First-principles data

With HSE06, we obtain for K2NaOBr in P4/mmm a theoretical smallest valence-to-conduction band gap at the same k-point of 2.486 eV.
With r2SCAN, we obtain for Mg1 S3 Zn2 in I-4m2 a theoretical smallest valence-to-conduction band gap at the same k-point of 3.063 eV.
With PBEsol, we obtain for H6 Pd1 Sr1 in R-3m ([0001] axis strained uniaxially by -0.75%) a theoretical smallest valence-to-conduction band gap at the same k-point of 2.277 eV.
Experimentally, YTaO4 (C2/c) has a band gap of 5.0 eV (transmittance). With PBEsol, we obtain for M-YTaO4 in C2/c a theoretical smallest valence-to-conduction band gap at the same k-point of 4.176 eV.
Calculations on La4Se3SAt4 in Cm with HSE06+D3(BJ) yield a theoretical smallest valence-to-conduction band gap at the same k-point of 3.239 eV.
With rev-vdW-DF2, we obtain for Al1 Lu1 N4 Sc2 in R3m (remark: doubtful: the gap is so narrow that the bands may be crossed or inverted) a theoretical smallest valence-to-conduction band gap at the same k-point of 1.272 eV.
Calculations on Cd2 Cs1 K1 Po2 S1 in Cm ((001) in-plane biaxial strain of +2.4%) with rev-vdW-DF2 yield a theoretical smallest valence-to-conduction band gap at the same k-point of 0.859 eV.
Calculations on In1 La1 Se3 in P21/m with DD-RSH-CAM yield a theoretical smallest valence-to-conduction band gap at the same k-point of 2.105 eV.